Calculated properties

formula & space group & system & functional & result & lab value \\
\hline
wurtzite cadmium telluride & P6_3mc & - & MACE-MPA-0 (machine-learned potential) & volume per atom 36.9 Å^3/atom & CdTe (F-43m): volume 34.01 Å³/atom (diffraction) \\
Re1 S2 Se2 W1 & - & two-dimensional crystal & DFT-LDA & mean density of states in a window of roughly ±0.2 eV centred on E_F 0.452 states/eV per atom & - \\